Simulation summary

compound & symmetry & case & measured & theory & remark & result \\
\hline
Nb2CN & Imm2 & - & - & RPA@r2SCAN & - & energy of mixing from NbN and NbC in the P-6m2 structure -26.54 meV/atom \\
Zn$_{4}$SSe$_{2}$Te & I$\bar{4}$2m, #121 & - & - & AM05+U & - & theoretical band gap 1.86 eV \\
zinc blende beryllium telluride & - & -1.5% uniaxial strain along [001] & - & TM & - & volume 21.8 Å³/atom \\
titanium rhodium silicide Ti$_{2}$RhSi$_{2}$ & P4/mbm, #127 & - & - & PBEsol & doubtful & resistivity from phonons at 300 K (in the basal plane) 159.6 μΩ cm; resistivity from phonons at 300 K (along c) 42.16 μΩ cm; electron-phonon coupling constant λ 0.264; electrons' mean free path at 300 K 4.048 nm \\
Cs$_{2}$TaOBrCl$_{4}$ & I4mm, #107 & - & - & LDA & - & theoretical band gap 1.88 eV \\
Pt$_{5}$Pd intermetallic & Cmmm, #65 & - & - & r²SCAN & - & lattice constant a 3.934 Å; lattice constant b 11.80 Å; lattice constant c 3.930 Å; density 19.69 g/cm³; mean distance to the nearest neighbour 2.768 Å; shortest distance from Pt to its first shell of neighbours 2.766 Å \\
Ge$_{2}$Sn$_{2}$S$_{3}$Se & R3m, #160 & - & - & r²SCAN & doubtful: it relaxed to a cell whose proportions differ from the given one's by over 8% & elastic constant C33 18.20 GPa; elastic constant C44 25.78 GPa; Poisson's ratio (Hill average) 0.248; longitudinal speed of sound in a polycrystal 3.187 km/s; transverse speed of sound in a polycrystal 1.844 km/s; elastic Debye temperature 210.6 K \\
MgScZnSn intermetallic & F$\bar{4}$3m, #216 & - & - & HSE06 & - & formation energy -0.24 eV/atom \\
stannite Cu2ZnGeSe4 & I-42m & +1% biaxial strain in the (001) plane & - & r²SCAN & without LO-TO splitting & highest zone-center phonon frequency 261 cm-1 \\
barium iridium oxide Ba$_{2}$IrO$_{4}$ & I4/mmm, #139 & -1% uniaxial strain along [110] & - & HSE06 & without LO-TO splitting & highest zone-center phonon frequency 602 cm-1 \\
gallium monoxide (GaO) & Imm2, #44 & -0.5% uniaxial strain along [010] & - & r²SCAN & - & theoretical band gap 2.10 eV \\
MgAg$_{3}$ intermetallic & Pmmm, #47 & - & - & PBEsol & without LO-TO splitting & highest zone-center phonon frequency 237 cm-1 \\
Ga4N3P & P3m1 & - & - & HSEsol & - & theoretical band gap 0.00 eV \\
zirconium aluminum boride ZrAlB$_{4}$ & Pmmm, #47 & 1 + 1 superlattice & - & HSE06 & - & density of states within about 0.4 eV of the Fermi level 0.123 states/eV per atom; shear modulus (Hill average) 153.8 GPa; Young's modulus (Hill average) 377.3 GPa; Poisson's ratio (Hill average) 0.227; longitudinal speed of sound in a polycrystal 9.526 km/s; transverse speed of sound in a polycrystal 5.662 km/s \\
VNi2 & Cmcm & - & - & MACE-MPA-0 (machine-learned potential) & - & elastic Debye temperature 450.4 K \\
cesium lithium antimonide CsLi$_{2}$Sb & Pmmn, #59 & - & - & PBEsol & - & volume 30.8 Å³/atom \\
cubic barium fluoride & - & - & a = 6.19 Å, density 4.89 g/cm³ (fluorite, single crystal) & r²SCAN & - & lattice constant a 6.187 Å; density 4.918 g/cm³; mean distance to the nearest neighbour 2.679 Å; shortest distance from Ba to its first shell of neighbours 2.679 Å; longest distance from Ba to its first shell of neighbours 2.679 Å \\
Rh$_{4}$SiP & R$\bar{3}$m, #166 & - & - & optB88-vdW & - & volume 14.6 Å³/atom \\
tantalum niobium tungsten oxide TaNb$_{2}$WO$_{6}$ & R3, #146 & - & - & r²SCAN & doubtful: the cell and its end members may not have kept one structure & energy of mixing from Nb3WO6 and Ta3WO6 in the R3 structure -2.153 meV/atom \\
silver mercury aluminum selenide AgHg$_{2}$AlSe$_{4}$ & I$\bar{4}$2m, #121 & - & - & PBEsol & - & bulk modulus 56 GPa \\
Pd3Zn & I4/mmm & - & - & r2SCAN-L & - & theoretical band gap 0.00 eV \\
lithium phosphate (Li$_{3}$PO$_{4}$) & I$\bar{4}$2m, #121 & - & Li3PO4 (phase not stated): density 2.45 g/cm³ & HSE06 & - & lattice constant a 4.326 Å; lattice constant c 8.211 Å; density 2.502 g/cm³; mean distance to the nearest neighbour 1.700 Å \\
PtNiCu$_{2}$ intermetallic & P4/mmm, #123 & - & - & vdW-DF2 & - & density of states within about 0.2 eV of the Fermi level 1.352 states/eV per atom; Drude plasma energy (mean over directions) 5.554 eV; Drude plasma energy (in the basal plane) 5.933 eV; Drude plasma energy (along c) 4.705 eV; resistivity times mean free path, ρλ (mean over directions) 8.064 10⁻¹⁶ Ω m²; resistivity times mean free path, ρλ (in the basal plane) 6.919 10⁻¹⁶ Ω m² \\
CaNiSn2Ge & I4mm & - & - & PBEsol & - & formation energy -0.45 eV/atom \\
cesium beryllium antimonide Cs$_{4}$BeSb$_{2}$ & R$\bar{3}$m, #166 & - & - & r²SCAN & - & static dielectric constant 7.9 \\
La$_{7}$In intermetallic & Fm$\bar{3}$m, #225 & +1.5% uniaxial strain along [110] & - & MS0 & - & volume 33.5 Å³/atom \\
Cd$_{5}$HgSe$_{4}$Te$_{2}$ & P3m1, #156 & - & - & MACE-MPA-0+D3(BJ) (machine-learned potential) & - & volume 31.1 Å³/atom \\
TiMoPd & P4/nmm & on the lattice of VMoPd & - & rMS-RPBEl & - & density of states within about 0.2 eV of the Fermi level 0.626 states/eV per atom \\
L10 TaIr & - & +0.5% uniaxial strain along [100] & unstrained TaIr (Pmma): volume 15.47 Å³/atom (diffraction) & LDA & - & volume 15.3 Å³/atom \\
TiSeTe & F-43m & on the lattice of HfSeTe & - & r²SCAN & - & density of states within about 0.4 eV of the Fermi level 0.481 states/eV per atom \\
CdAg2ZrS4 & I-4 & - & - & WC & - & hole mass (harmonic mean over directions) 1.038 m_e \\
InPtPd$_{2}$ intermetallic & P4/mmm, #123 & - & - & SOGGA11 & - & elastic constant C13 142.4 GPa; elastic constant C33 200.3 GPa; elastic constant C44 73.32 GPa; Drude plasma energy (mean over directions) 5.023 eV; Drude plasma energy (in the basal plane) 4.795 eV; Drude plasma energy (along c) 5.451 eV \\